Relaxed structures from a DFT study of interstitial Cu in Si2CN4 (Aea2)

They can include metastable forms and reference structures, such as a clean host or a free molecule. Learned potentials proposed many of the starting structures, and made any amorphous part.

A periodic cell (12 C, 48 N and 24 Si atoms), relaxed in DD-RSH-CAM with forces of up to 0.18 eV/Å left:
84
Lattice="10.9346 0 0 5.4673 -6.963 -7.2743 5.4673 6.963 -7.2743" pbc="T T T"
C 10.937 0.005 -14.326
C 16.407 0.002 -14.321
N 13.866 -1.174 -11.875
N 19.341 -1.166 -11.873
C 13.672 0.001 -11.898
C 19.142 0.009 -11.896
N 13.478 1.177 -11.881
N 18.941 1.183 -11.878
Si 7.677 -4.141 -9.67
Si 13.147 -4.138 -9.667
Si 10.413 -2.814 -9.668
Si 15.879 -2.807 -9.669
Si 11.473 2.82 -9.667
Si 16.935 2.829 -9.668
Si 8.738 4.15 -9.667
Si 14.205 4.155 -9.668
N 16.219 -1.165 -9.455
C 10.942 0.003 -9.469
C 16.405 0.012 -9.477
N 16.594 1.188 -9.455
N 10.746 -1.173 -9.448
N 11.138 1.179 -9.448
N 11.643 -3.755 -8.908
N 17.111 -3.746 -8.911
N 8.91 -3.204 -8.911
N 14.377 -3.19 -8.909
N 7.507 3.208 -8.91
N 12.975 3.213 -8.912
N 10.24 3.761 -8.911
N 15.707 3.771 -8.906
Si 5.998 -4.139 -7.248
Si 11.476 -4.144 -7.241
Si 8.738 -2.818 -7.244
Si 14.205 -2.807 -7.242
Si 7.677 2.817 -7.244
Si 13.146 2.828 -7.245
Si 10.41 4.147 -7.244
Si 15.882 4.153 -7.238
N 5.635 -5.779 -7.053
C 8.205 -0.002 -7.051
N 11.14 -5.786 -7.025
N 8.396 -1.178 -7.025
N 13.866 -1.167 -7.015
C 13.677 0.01 -7.044
N 8.013 1.175 -7.037
N 13.488 1.186 -7.033
N 5.306 5.787 -7.008
N 10.739 5.79 -7.028
N 7.505 -3.762 -6.49
N 12.975 -3.749 -6.482
N 10.241 -3.204 -6.485
N 15.708 -3.195 -6.484
N 6.174 3.201 -6.483
N 11.643 3.21 -6.483
N 8.908 3.757 -6.485
N 14.376 3.771 -6.484
Si 7.676 -4.144 -4.821
Si 13.142 -4.137 -4.816
Si 4.946 -2.814 -4.817
Si 10.406 -2.811 -4.819
Si 6.005 2.819 -4.815
Si 11.472 2.824 -4.818
Si 8.738 4.149 -4.821
Si 14.208 4.155 -4.816
N 5.285 -1.173 -4.599
N 10.738 -1.167 -4.612
C 5.475 0.003 -4.617
C 10.939 0.008 -4.627
N 5.665 1.18 -4.594
N 11.139 1.182 -4.601
N 6.175 -3.759 -4.06
N 11.64 -3.746 -4.058
N 3.441 -3.197 -4.06
N 8.904 -3.201 -4.059
N 7.509 3.207 -4.06
N 12.974 3.213 -4.061
N 4.775 3.762 -4.059
N 10.241 3.766 -4.06
N 2.938 -1.171 -2.175
N 8.397 -1.167 -2.18
C 2.738 0.004 -2.199
C 8.213 0.01 -2.195
N 2.538 1.179 -2.183
N 8.029 1.186 -2.169

A periodic cell (12 C, 1 Cu, 48 N and 24 Si atoms, charge +3, net moment 2 μB), relaxed in HSE06:
85
Lattice="10.9346 0 0 5.4673 -6.963 -7.2743 5.4673 6.963 -7.2743" pbc="T T T"
C 10.92 0.021 -14.27
C 16.436 0.014 -14.331
N 19.214 -1.245 -11.864
C 19.083 -0.051 -11.923
C 13.672 0.106 -11.876
N 18.948 1.139 -11.945
N 13.572 1.294 -11.899
N 13.768 -1.093 -11.797
Si 7.652 -4.204 -9.702
Si 13.131 -4.103 -9.726
Si 10.389 -2.823 -9.721
Si 15.869 -2.804 -9.696
Si 11.463 2.81 -9.713
Si 16.93 2.79 -9.68
Si 8.719 4.103 -9.697
Si 14.215 4.15 -9.692
N 10.778 -1.205 -9.458
C 10.96 -0.017 -9.489
N 11.152 1.167 -9.459
N 16.202 -1.187 -9.395
C 16.361 0 -9.421
N 16.511 1.189 -9.376
N 11.622 -3.815 -8.983
N 17.072 -3.801 -8.962
N 8.874 -3.199 -8.976
N 14.344 -3.192 -8.951
N 12.981 3.207 -8.957
N 10.242 3.768 -8.958
N 15.731 3.819 -8.956
N 7.535 3.081 -8.934
Si 6.005 -4.124 -7.281
Si 11.45 -4.134 -7.292
Si 8.735 -2.798 -7.319
Si 14.189 -2.836 -7.279
Si 13.108 2.841 -7.289
Si 10.402 4.184 -7.305
Si 15.868 4.159 -7.28
N 8.418 -1.084 -7.151
Si 7.686 2.853 -7.248
N 5.683 -5.763 -6.967
N 11.135 -5.763 -7.039
N 13.901 -1.166 -7.018
C 13.674 0.011 -7.031
N 13.425 1.187 -6.971
N 10.815 5.79 -7.029
N 16.167 5.803 -6.98
C 8.282 0.07 -6.945
N 8.184 1.268 -6.609
N 7.491 -3.672 -6.529
N 12.95 -3.744 -6.527
N 10.236 -3.152 -6.541
N 15.684 -3.204 -6.523
N 6.15 3.189 -6.543
N 11.604 3.191 -6.535
N 14.36 3.741 -6.529
N 8.879 3.883 -6.539
Si 13.128 -4.185 -4.855
Si 7.675 -4.053 -4.859
Si 10.435 -2.841 -4.857
Si 5.953 2.818 -4.882
Si 11.415 2.834 -4.864
Si 8.735 4.308 -4.882
Si 4.906 -2.826 -4.837
Si 14.154 4.107 -4.842
N 10.902 -1.18 -4.653
C 10.869 0.001 -4.686
N 10.691 1.227 -4.679
N 5.214 -1.171 -4.637
C 5.459 -0.002 -4.639
N 5.746 1.169 -4.6
Cu 8.647 1.477 -4.643
N 7.535 3.195 -4.176
N 11.62 -3.813 -4.088
N 6.162 -3.744 -4.101
N 3.407 -3.225 -4.097
N 8.894 -3.062 -4.111
N 12.947 3.076 -4.121
N 4.75 3.757 -4.114
N 10.221 3.836 -4.112
N 8.236 1.217 -2.675
C 8.297 0.025 -2.347
C 2.687 -0.057 -2.174
N 2.531 1.134 -2.156
N 2.829 -1.248 -2.143
N 8.395 -1.13 -2.129

A periodic cell (12 C, 1 Cu, 48 N and 24 Si atoms, charge -5), relaxed in HSE06:
85
Lattice="10.9346 0 0 5.4673 -6.963 -7.2743 5.4673 6.963 -7.2743" pbc="T T T"
C 16.321 0.079 -14.342
C 19.123 -0.023 -11.954
N 18.991 1.174 -11.968
N 13.677 -1.192 -11.945
N 19.256 -1.217 -11.893
C 13.57 0.001 -11.92
N 13.448 1.195 -11.842
N 15.762 -2.958 -11.343
Si 7.663 -4.178 -9.746
Si 10.418 -2.837 -9.707
Si 16.953 2.704 -9.661
Si 11.478 2.864 -9.705
Si 8.735 4.195 -9.722
Si 14.234 4.281 -9.686
Si 13.291 -4.238 -9.611
Si 16.012 -2.601 -9.626
N 10.814 -1.175 -9.497
C 10.958 0.016 -9.501
N 11.11 1.209 -9.471
N 16.865 1.13 -9.206
N 16.634 -1.168 -9.075
N 11.667 -3.778 -8.962
N 17.106 -3.834 -9.005
N 8.88 -3.146 -9.022
N 14.391 -2.989 -8.969
N 7.517 3.309 -8.964
N 12.975 3.256 -8.978
N 15.701 3.663 -8.979
N 10.239 3.802 -8.965
C 17.193 -0.038 -8.738
C 7.508 -0.062 -7.616
Si 5.831 -4.286 -7.364
Si 8.539 -2.76 -7.354
Si 15.845 4.267 -7.353
N 15.995 -5.72 -7.324
Si 11.419 -4.071 -7.29
Si 14.198 -2.738 -7.289
N 7.996 -1.201 -7.269
Si 7.637 2.768 -7.318
Si 13.107 2.917 -7.298
Si 10.364 4.203 -7.288
N 15.986 5.906 -7.256
N 8.014 1.103 -7.116
N 13.318 1.235 -7.07
N 10.547 5.885 -7.098
N 11.143 -5.724 -6.978
N 13.841 -1.103 -6.95
C 13.587 0.067 -7.035
N 7.414 -3.881 -6.573
N 10.113 -3.18 -6.588
N 12.93 -3.676 -6.524
N 15.691 -3.138 -6.532
N 6.172 3.311 -6.523
N 11.662 3.411 -6.547
N 8.891 3.744 -6.509
N 14.386 3.732 -6.518
Cu 9.694 1.113 -5.831
Si 7.636 -4.124 -4.887
Si 13.092 -4.138 -4.869
Si 4.915 -2.8 -4.88
Si 10.357 -2.801 -4.899
N 10.756 -1.177 -4.857
Si 11.273 2.717 -4.912
Si 6.043 2.864 -4.869
Si 14.159 4.079 -4.861
Si 8.75 4.149 -4.811
C 5.468 0.023 -4.662
N 5.635 1.209 -4.697
N 5.273 -1.161 -4.589
N 12.933 3.075 -4.161
N 11.569 -3.861 -4.113
N 6.122 -3.764 -4.112
N 3.398 -3.173 -4.119
N 8.837 -3.147 -4.117
N 7.558 3.136 -4.056
N 4.778 3.774 -4.107
C 11.11 -0.483 -3.849
N 11.416 0.238 -2.981
N 3.069 -1.113 -2.227
C 2.922 0.074 -2.204
N 8.504 -1.091 -2.052
N 2.91 1.271 -2.116
N 8.281 1.214 -1.906
C 8.861 0.077 -1.572
C 10.081 0.084 -0.452

A periodic cell (12 C, 1 Cu, 48 N and 24 Si atoms, net moment 1 μB), relaxed in HSE06:
85
Lattice="10.9346 0 0 5.4673 -6.963 -7.2743 5.4673 6.963 -7.2743" pbc="T T T"
C 10.887 0.006 -14.317
C 16.473 -0.033 -14.254
C 13.615 -0.091 -12.278
N 19.305 -1.135 -11.837
C 19.191 0.061 -11.845
N 13.438 1.08 -11.836
N 19.083 1.256 -11.806
N 13.817 -1.24 -11.746
Si 13.141 -4.188 -9.657
Si 7.661 -4.138 -9.685
Si 15.861 -2.853 -9.678
Si 11.459 2.781 -9.658
Si 16.927 2.777 -9.66
Si 14.188 4.094 -9.681
Si 10.41 -2.835 -9.645
Si 8.724 4.157 -9.601
C 16.41 -0.042 -9.453
N 16.258 -1.23 -9.436
C 10.917 -0.022 -9.381
N 16.583 1.145 -9.414
N 10.749 -1.209 -9.348
N 11.064 1.168 -9.347
N 11.628 -3.815 -8.902
N 17.089 -3.813 -8.916
N 8.896 -3.239 -8.904
N 14.363 -3.221 -8.901
N 7.507 3.149 -8.903
N 12.967 3.161 -8.902
N 15.702 3.739 -8.914
N 10.251 3.777 -8.902
Si 11.495 -4.164 -7.223
Si 5.967 -4.145 -7.233
Si 8.717 -2.88 -7.227
Si 14.204 -2.803 -7.239
Si 7.656 2.764 -7.227
Si 13.153 2.821 -7.23
Si 10.412 4.107 -7.225
Si 15.872 4.135 -7.249
N 5.496 -5.762 -7.011
N 11.271 -5.831 -6.966
N 8.378 -1.237 -6.986
N 13.846 -1.166 -7.036
C 8.188 -0.054 -7
C 13.703 0.022 -7.018
N 7.999 1.132 -6.966
N 5.361 5.766 -7.042
N 13.565 1.211 -6.943
N 10.709 5.761 -6.95
Cu 8.21 6.19 -6.913
N 7.488 -3.835 -6.496
N 12.983 -3.738 -6.461
N 10.23 -3.26 -6.481
N 15.71 -3.154 -6.466
N 6.148 3.169 -6.481
N 11.631 3.158 -6.482
N 8.88 3.748 -6.493
N 14.354 3.824 -6.486
Si 7.654 -4.275 -4.819
Si 13.159 -4.094 -4.786
Si 10.377 -2.872 -4.809
Si 4.955 -2.804 -4.784
Si 5.977 2.814 -4.802
Si 11.47 2.781 -4.812
Si 8.709 4.125 -4.791
Si 14.199 4.191 -4.809
N 10.715 -1.224 -4.583
C 5.462 0.005 -4.563
C 10.945 -0.047 -4.605
N 11.183 1.129 -4.581
N 5.53 1.202 -4.553
N 5.389 -1.192 -4.515
N 6.136 -3.83 -4.059
N 11.628 -3.796 -4.052
N 8.872 -3.265 -4.07
N 7.503 3.113 -4.06
N 12.972 3.219 -4.07
N 10.227 3.703 -4.063
N 4.776 3.81 -4.056
N 3.404 -3.065 -4.024
N 2.554 1.144 -2.315
N 8.374 -1.229 -2.169
C 8.206 -0.042 -2.172
C 2.715 -0.008 -2.079
N 8.038 1.145 -2.122
N 2.871 -1.187 -1.762

A periodic cell (12 C, 1 Cu, 48 N and 24 Si atoms, charge -2, atomic moments summing to 0.7 μB), relaxed in r2SCAN with forces of up to 0.46 eV/Å left:
85
Lattice="10.9346 0 0 5.4673 -6.963 -7.2743 5.4673 6.963 -7.2743" pbc="T T T"
C 10.974 -0.03 -14.32
C 16.316 0.043 -14.312
N 13.768 -1.205 -11.969
N 19.387 -1.173 -11.869
C 13.672 -0.003 -11.92
C 19.184 0.015 -11.915
N 19.005 1.207 -11.919
N 13.549 1.195 -11.831
Si 7.676 -4.145 -9.713
Si 13.205 -4.103 -9.666
Si 10.418 -2.837 -9.703
Si 16.96 2.72 -9.678
Si 11.489 2.82 -9.689
Si 8.754 4.171 -9.711
Si 14.233 4.152 -9.694
Si 15.991 -2.647 -9.63
N 10.795 -1.198 -9.469
C 10.957 -0.004 -9.468
N 11.124 1.19 -9.415
N 16.759 1.146 -9.258
N 16.529 -1.169 -9.176
N 17.095 -3.862 -8.958
N 8.921 -3.213 -8.976
N 7.515 3.3 -8.963
N 10.267 3.786 -8.954
N 11.659 -3.767 -8.948
N 14.4 -3.087 -8.943
N 12.993 3.202 -8.943
N 15.722 3.731 -8.946
C 17.1 -0.041 -8.827
C 7.407 -0.089 -7.754
N 7.911 -1.229 -7.387
Si 6.023 -4.171 -7.283
Si 11.412 -4.073 -7.265
Si 14.215 -2.792 -7.264
Si 8.627 -2.713 -7.338
N 7.92 1.068 -7.251
Si 7.647 2.735 -7.346
Si 13.139 2.843 -7.264
Si 10.391 4.14 -7.27
Si 15.893 4.109 -7.285
N 5.349 5.738 -7.05
N 5.663 -5.8 -6.969
N 11.017 -5.721 -7.009
C 13.699 0.024 -7.004
N 13.507 1.213 -7.015
N 10.674 5.807 -7.02
N 13.888 -1.165 -6.928
N 10.198 -3.052 -6.553
N 7.531 -3.808 -6.522
N 12.954 -3.745 -6.529
N 15.717 -3.228 -6.523
N 6.173 3.166 -6.516
N 11.637 3.226 -6.51
N 8.903 3.671 -6.514
N 14.372 3.795 -6.523
Cu 9.354 0.504 -6.119
Si 7.701 -4.14 -4.852
Si 13.114 -4.127 -4.852
Si 4.952 -2.85 -4.861
C 10.7 0.037 -4.855
Si 10.421 -2.727 -4.836
Si 6.042 2.804 -4.848
Si 11.454 2.816 -4.814
Si 8.769 4.131 -4.843
Si 14.23 4.146 -4.846
N 5.349 -1.22 -4.612
C 5.513 -0.025 -4.622
N 5.674 1.17 -4.565
N 11.15 1.2 -4.492
N 10.923 -1.17 -4.436
N 6.167 -3.809 -4.095
N 11.593 -3.833 -4.112
N 3.431 -3.178 -4.109
N 8.883 -3.14 -4.099
N 7.551 3.167 -4.079
N 13.001 3.205 -4.107
N 4.816 3.766 -4.107
N 10.293 3.891 -4.07
N 3.052 -1.151 -2.202
C 2.827 0.028 -2.228
N 2.645 1.213 -2.18
N 8.39 -1.174 -2.118
C 8.26 0.026 -2.144
N 8.115 1.226 -2.099

A periodic cell (12 C, 1 Cu, 48 N and 24 Si atoms, charge -3), relaxed in r2SCAN with forces of up to 0.11 eV/Å left:
85
Lattice="10.9346 0 0 5.4673 -6.963 -7.2743 5.4673 6.963 -7.2743" pbc="T T T"
C 10.981 -0.027 -14.32
C 16.317 0.037 -14.306
N 13.777 -1.223 -11.981
N 19.421 -1.146 -11.884
C 13.672 -0.021 -11.926
C 19.204 0.04 -11.922
N 19.018 1.23 -11.921
N 13.537 1.177 -11.836
Si 7.681 -4.144 -9.714
Si 13.195 -4.11 -9.66
Si 10.422 -2.835 -9.699
Si 16.948 2.734 -9.692
Si 11.489 2.827 -9.687
Si 8.751 4.179 -9.703
Si 14.234 4.156 -9.7
Si 15.979 -2.656 -9.646
N 10.803 -1.194 -9.47
C 10.96 0 -9.467
N 11.125 1.194 -9.426
N 16.714 1.161 -9.294
N 16.445 -1.144 -9.238
N 17.099 -3.845 -8.956
N 8.93 -3.204 -8.97
N 7.514 3.288 -8.966
N 11.653 -3.771 -8.935
N 14.395 -3.1 -8.943
C 17.038 -0.032 -8.867
N 12.993 3.204 -8.939
N 15.718 3.74 -8.943
N 10.267 3.786 -8.945
C 7.333 -0.119 -7.806
N 7.776 -1.292 -7.481
Si 7.65 2.686 -7.354
Si 6.028 -4.159 -7.285
Si 14.216 -2.793 -7.266
Si 8.62 -2.701 -7.33
N 7.893 1.01 -7.288
Si 13.145 2.845 -7.258
Si 10.398 4.119 -7.252
Si 15.905 4.106 -7.285
Si 11.4 -4.064 -7.246
N 5.662 -5.796 -6.974
N 11.021 -5.726 -7.002
C 13.715 0.025 -7.014
N 13.55 1.218 -7.044
N 5.364 5.739 -7.042
N 10.674 5.8 -7.014
N 13.899 -1.165 -6.936
N 7.534 -3.817 -6.513
N 12.954 -3.737 -6.525
N 15.715 -3.228 -6.514
N 10.194 -3.036 -6.547
N 6.178 3.15 -6.515
N 11.648 3.208 -6.501
N 8.897 3.648 -6.522
N 14.381 3.804 -6.518
Cu 9.324 0.49 -6.126
Si 4.955 -2.848 -4.852
C 10.67 0.091 -4.889
Si 7.718 -4.143 -4.844
Si 13.1 -4.104 -4.844
Si 10.438 -2.642 -4.824
Si 11.466 2.735 -4.791
Si 6.045 2.807 -4.843
Si 8.781 4.103 -4.85
Si 14.23 4.16 -4.84
N 5.359 -1.217 -4.612
C 5.513 -0.021 -4.619
N 5.661 1.176 -4.557
N 10.948 -1.13 -4.393
N 11.337 1.14 -4.384
N 6.174 -3.81 -4.096
N 11.582 -3.823 -4.117
N 3.433 -3.167 -4.104
N 8.892 -3.141 -4.097
N 7.55 3.165 -4.071
N 13.004 3.243 -4.094
N 4.823 3.78 -4.109
N 10.295 3.862 -4.071
N 3.056 -1.141 -2.19
C 2.844 0.042 -2.205
N 8.375 -1.177 -2.102
C 8.25 0.023 -2.143
N 2.705 1.233 -2.126
N 8.094 1.22 -2.093

A periodic cell (12 C, 1 Cu, 48 N and 24 Si atoms, charge -4, atomic moments summing to 0.5 μB), relaxed in r2SCAN with forces of up to 0.14 eV/Å left:
85
Lattice="10.9346 0 0 5.4673 -6.963 -7.2743 5.4673 6.963 -7.2743" pbc="T T T"
C 10.955 -0.023 -14.317
C 16.327 0.034 -14.312
N 13.779 -1.226 -11.97
N 19.421 -1.148 -11.898
C 13.669 -0.026 -11.904
C 19.203 0.038 -11.926
N 19.023 1.229 -11.93
N 13.522 1.17 -11.803
Si 7.679 -4.134 -9.71
Si 13.191 -4.106 -9.662
Si 10.411 -2.835 -9.699
Si 16.947 2.707 -9.68
Si 11.489 2.829 -9.692
Si 8.747 4.183 -9.705
Si 14.234 4.153 -9.707
Si 16.001 -2.631 -9.644
N 10.813 -1.195 -9.488
C 10.963 0 -9.481
N 11.132 1.193 -9.444
N 16.49 -1.155 -9.235
N 16.711 1.174 -9.224
N 17.094 -3.866 -8.958
N 8.92 -3.188 -8.971
N 7.502 3.327 -8.963
N 15.716 3.76 -8.954
N 11.647 -3.768 -8.935
N 14.397 -3.11 -8.948
N 12.991 3.203 -8.942
N 10.267 3.783 -8.948
C 17.12 -0.04 -8.8
C 7.306 -0.113 -7.816
Si 7.655 2.677 -7.362
Si 6.037 -4.162 -7.286
Si 14.225 -2.797 -7.276
Si 8.601 -2.667 -7.317
N 7.768 -1.28 -7.329
N 7.926 1.034 -7.299
Si 13.143 2.84 -7.261
Si 10.394 4.113 -7.252
Si 15.901 4.106 -7.295
Si 11.398 -4.059 -7.244
N 13.546 1.212 -7.051
N 5.634 -5.792 -6.964
N 11.032 -5.729 -7.01
C 13.717 0.021 -7.022
N 5.334 5.745 -7.043
N 10.687 5.797 -7.021
N 13.898 -1.169 -6.94
N 7.55 -3.867 -6.522
N 12.957 -3.737 -6.528
N 15.72 -3.23 -6.515
N 10.191 -3.047 -6.545
N 6.179 3.174 -6.517
N 11.648 3.205 -6.503
N 8.895 3.667 -6.524
N 14.379 3.797 -6.521
Cu 9.309 0.475 -6.129
Si 7.717 -4.152 -4.851
Si 4.955 -2.844 -4.856
C 10.661 0.087 -4.899
Si 6.047 2.812 -4.856
Si 8.785 4.097 -4.85
Si 13.094 -4.103 -4.843
Si 10.439 -2.649 -4.828
Si 11.461 2.726 -4.791
Si 14.226 4.155 -4.842
N 5.344 -1.211 -4.609
C 5.508 -0.017 -4.632
N 5.656 1.18 -4.572
N 10.946 -1.135 -4.399
N 11.35 1.128 -4.395
N 6.175 -3.804 -4.1
N 11.578 -3.828 -4.118
N 3.433 -3.169 -4.106
N 8.891 -3.151 -4.101
N 7.544 3.171 -4.07
N 13.001 3.24 -4.095
N 4.818 3.776 -4.11
N 10.292 3.849 -4.073
N 3.098 -1.126 -2.213
C 8.229 0.02 -2.157
C 2.869 0.054 -2.219
N 8.351 -1.181 -2.119
N 2.72 1.242 -2.134
N 8.071 1.217 -2.1

A periodic cell (12 C, 1 Cu, 48 N and 24 Si atoms, charge +1), relaxed in DD-RSH-CAM:
85
Lattice="10.9346 0 0 5.4673 -6.963 -7.2743 5.4673 6.963 -7.2743" pbc="T T T"
C 16.401 -0.001 -14.369
C 10.93 0.006 -14.333
N 19.291 -1.235 -11.899
N 13.885 -1.135 -11.919
C 19.135 -0.058 -11.917
C 13.698 0.042 -11.923
N 18.978 1.125 -11.891
N 13.514 1.22 -11.885
Si 7.67 -4.128 -9.683
Si 13.142 -4.107 -9.698
Si 10.405 -2.797 -9.706
Si 15.876 -2.79 -9.688
Si 11.474 2.837 -9.709
Si 16.932 2.821 -9.688
Si 8.732 4.138 -9.706
Si 14.212 4.192 -9.702
N 10.742 -1.151 -9.52
N 16.227 -1.16 -9.452
C 10.937 0.024 -9.525
C 16.415 0.016 -9.468
N 11.135 1.201 -9.487
N 16.6 1.192 -9.433
N 12.973 3.243 -8.952
N 10.234 3.784 -8.953
N 17.097 -3.757 -8.941
N 11.637 -3.734 -8.943
N 8.9 -3.179 -8.943
N 14.358 -3.14 -8.933
N 7.503 3.227 -8.938
N 15.711 3.787 -8.945
Si 11.461 -4.153 -7.29
Si 6.008 -4.146 -7.272
Si 8.742 -2.793 -7.272
Si 14.195 -2.826 -7.258
Si 7.681 2.831 -7.271
Si 13.138 2.831 -7.298
Si 10.411 4.151 -7.278
Si 15.877 4.154 -7.27
N 13.471 1.151 -7.166
N 11.102 -5.785 -7.082
C 8.231 0.022 -7.07
N 8.031 1.196 -7.068
N 10.764 5.783 -7.069
N 5.683 -5.785 -7.044
N 8.439 -1.152 -7.024
C 13.641 -0.011 -7.047
N 16.178 5.798 -7.034
N 13.787 -1.198 -6.823
N 12.974 -3.803 -6.522
N 7.508 -3.736 -6.52
N 10.248 -3.197 -6.52
N 15.707 -3.197 -6.523
N 6.179 3.216 -6.516
N 11.638 3.19 -6.52
N 14.377 3.723 -6.517
N 8.91 3.781 -6.516
Si 13.135 -4.23 -4.862
Si 7.692 -4.113 -4.854
Si 4.956 -2.813 -4.865
Si 10.433 -2.834 -4.857
Si 6.017 2.829 -4.851
Si 14.2 4.098 -4.851
Si 8.737 4.185 -4.851
Si 11.45 2.834 -4.848
Cu 13.208 -1.386 -4.736
N 11.014 -1.215 -4.652
C 5.473 0.008 -4.656
C 10.98 -0.002 -4.674
N 11.042 1.179 -4.655
N 5.197 -1.157 -4.633
N 5.719 1.171 -4.64
N 11.641 -3.808 -4.096
N 6.182 -3.731 -4.097
N 3.415 -3.205 -4.124
N 8.918 -3.14 -4.102
N 12.97 3.143 -4.094
N 7.51 3.24 -4.09
N 4.766 3.739 -4.089
N 10.24 3.787 -4.085
N 2.856 -1.162 -2.459
C 2.714 0.021 -2.275
N 8.419 -1.13 -2.221
C 8.226 0.047 -2.227
N 8.039 1.224 -2.196
N 2.549 1.186 -2.135

A periodic cell (12 C, 1 Cu, 48 N and 24 Si atoms, charge +2, atomic moments summing to 0.9 μB), relaxed in r2SCAN:
85
Lattice="10.9346 0 0 5.4673 -6.963 -7.2743 5.4673 6.963 -7.2743" pbc="T T T"
C 10.888 0.028 -14.31
C 16.502 -0.063 -14.206
Cu 16.865 -1.474 -11.894
N 18.896 -1.226 -11.925
C 13.667 0.022 -11.882
C 19.073 0.003 -11.935
N 13.403 1.193 -11.862
N 19.115 1.192 -11.886
N 13.976 -1.15 -11.841
N 16.43 -1.207 -9.922
Si 7.682 -4.134 -9.678
Si 13.124 -4.12 -9.718
Si 15.872 -2.856 -9.712
Si 10.393 -2.736 -9.695
Si 16.956 2.829 -9.675
Si 11.457 2.892 -9.701
Si 8.728 4.19 -9.678
Si 14.208 4.165 -9.713
C 16.5 -0.011 -9.603
C 10.898 0.084 -9.452
N 10.773 -1.117 -9.418
N 16.607 1.152 -9.37
N 11.011 1.285 -9.431
N 11.61 -3.75 -8.969
N 8.876 -3.119 -8.957
N 14.358 -3.129 -8.975
N 12.983 3.209 -8.957
N 15.722 3.781 -8.953
N 17.089 -3.76 -8.945
N 7.541 3.158 -8.947
N 10.275 3.915 -8.932
Si 11.478 -4.155 -7.312
Si 5.984 -4.125 -7.263
Si 8.735 -2.81 -7.264
Si 14.188 -2.813 -7.28
Si 7.664 2.814 -7.262
Si 13.151 2.797 -7.3
Si 15.86 4.172 -7.276
Si 10.423 4.12 -7.241
N 11.163 -5.863 -7.149
C 13.666 -0.009 -7.061
N 5.582 -5.741 -7.023
N 8.445 -1.178 -6.95
N 13.756 -1.21 -7.027
C 8.234 0.009 -6.983
N 8.025 1.198 -6.954
N 13.582 1.193 -7.037
N 16.177 5.799 -6.979
N 10.943 5.698 -6.6
N 7.502 -3.768 -6.528
N 12.987 -3.824 -6.535
N 10.24 -3.274 -6.526
N 15.706 -3.132 -6.531
N 11.613 3.077 -6.538
N 6.148 3.21 -6.528
N 8.882 3.816 -6.541
N 14.336 3.798 -6.533
Si 7.642 -4.118 -4.851
Si 10.419 -2.91 -4.856
Si 4.93 -2.742 -4.855
Si 11.476 2.669 -4.873
Si 14.158 4.137 -4.866
Si 8.695 4.168 -4.878
Si 13.177 -4.122 -4.848
Si 5.959 2.881 -4.85
N 10.877 -1.3 -4.596
N 5.253 -1.107 -4.61
C 10.953 -0.103 -4.585
C 5.401 0.088 -4.597
N 11.035 1.105 -4.505
N 5.535 1.286 -4.522
N 10.273 3.771 -4.163
N 11.631 -3.907 -4.103
N 6.148 -3.703 -4.099
N 8.904 -3.209 -4.101
N 3.422 -3.139 -4.086
N 12.965 3.134 -4.104
N 7.491 3.229 -4.11
N 4.755 3.917 -4.117
N 8.402 -1.159 -2.209
C 8.226 0.034 -2.22
N 8.052 1.229 -2.17
N 2.81 -1.175 -2.129
C 2.703 0.025 -2.143
N 2.594 1.225 -2.085

A periodic cell (12 C, 1 Cu, 48 N and 24 Si atoms, atomic moments summing to 0.6 μB), relaxed in r2SCAN:
85
Lattice="10.9346 0 0 5.4673 -6.963 -7.2743 5.4673 6.963 -7.2743" pbc="T T T"
C 10.925 -0.045 -14.291
C 16.424 -0.007 -14.175
N 19.209 -1.205 -11.889
C 19.167 0.005 -11.891
N 19.116 1.208 -11.851
N 13.926 -1.202 -11.775
Cu 16.399 -0.753 -11.76
C 13.604 -0.033 -11.817
N 13.322 1.136 -11.802
C 16.459 -0.11 -9.879
Si 7.694 -4.15 -9.657
Si 13.13 -4.181 -9.669
Si 10.404 -2.765 -9.662
Si 16.955 2.682 -9.677
Si 14.232 4.085 -9.666
Si 15.898 -2.848 -9.645
Si 11.441 2.879 -9.638
Si 8.711 4.16 -9.637
N 10.769 -1.132 -9.401
C 10.87 0.072 -9.415
N 16.631 1.071 -9.435
N 10.96 1.276 -9.371
N 16.27 -1.255 -9.307
N 17.099 -3.867 -8.916
N 11.629 -3.742 -8.926
N 14.375 -3.262 -8.921
N 8.889 -3.144 -8.912
N 7.539 3.12 -8.914
N 12.979 3.162 -8.91
N 15.737 3.69 -8.926
N 10.269 3.92 -8.878
Si 11.477 -4.14 -7.266
Si 14.212 -2.855 -7.261
Si 15.882 4.088 -7.262
N 11.111 -5.816 -7.173
Si 5.995 -4.191 -7.236
Si 8.726 -2.836 -7.224
Si 7.679 2.782 -7.235
Si 13.139 2.777 -7.242
Si 10.414 4.163 -7.177
N 5.614 -5.813 -6.953
N 13.794 -1.241 -7.007
C 13.651 -0.045 -7.027
N 13.484 1.149 -6.979
N 5.3 5.724 -7.017
N 8.382 -1.217 -6.903
C 8.224 -0.022 -6.944
N 8.088 1.176 -6.904
N 10.809 5.77 -6.577
N 7.512 -3.824 -6.484
N 12.988 -3.821 -6.5
N 10.243 -3.239 -6.486
N 15.713 -3.214 -6.484
N 11.625 3.145 -6.484
N 6.166 3.151 -6.484
N 14.365 3.74 -6.497
N 8.882 3.79 -6.484
Si 7.634 -4.165 -4.801
Si 13.169 -4.145 -4.815
Si 10.418 -2.884 -4.808
Si 4.928 -2.796 -4.821
Si 5.982 2.83 -4.808
Si 11.486 2.762 -4.807
Si 8.733 4.108 -4.802
Si 14.199 4.137 -4.831
N 5.292 -1.163 -4.61
N 10.759 -1.246 -4.555
C 10.949 -0.057 -4.573
C 5.425 0.034 -4.587
N 11.137 1.136 -4.531
N 5.548 1.231 -4.498
N 11.647 -3.839 -4.078
N 8.904 -3.265 -4.064
N 7.509 3.159 -4.066
N 12.997 3.161 -4.063
N 10.262 3.743 -4.072
N 4.788 3.846 -4.07
N 6.146 -3.733 -4.04
N 3.421 -3.147 -4.047
C 8.192 -0.05 -2.18
N 7.951 1.133 -2.156
N 2.779 -1.202 -2.08
N 8.425 -1.233 -2.15
C 2.733 0.004 -2.134
N 2.691 1.208 -2.12
